First-principles data

| formula | space group | system | theory | remark | result | lab value |
|---|---|---|---|---|---|---|
| NaMg2Sn2 | P-3m1, #164 | - | r²SCAN | - | formation energy per atom -0.06 eV atom⁻¹ | - |
| Rb2BiSbTe4 | R-3m, #166 | - | r2SCAN+rVV10 | without LO-TO splitting | maximum zone-center phonon frequency (no LO-TO splitting) 157 cm^-1 | - |
| L12 YPd3 | Pm-3m | - | PBE | - | mean atomic volume 17.6 Å3/atom | volume 16.89 Å³/atom (diffraction) |
| ZnIn2SnN4 | I-42m, #121 | - | r²SCAN | - | formation energy per atom -0.07 eV atom⁻¹ | - |
| cubic rubidium hexafluorotitanate | - | - | r2SCAN+rVV10 | - | mean atomic volume 16.8 Å3/atom | - |
| Li2PtBi | F-43m, #216 | compare: mixture | LDA against the same mixture | - | LDA energy relative to the mixture of competing phases -10 meV atom⁻¹ | - |
| trigonal yttrium oxysulfide | - | - | PBE0 | - | Eg (PBE0) 4.87 eV | band gap 4.6 eV |
| HgAsO3 | P-31m | - | HSE06 | - | formation energy per atom -0.99 eV atom⁻¹ | - |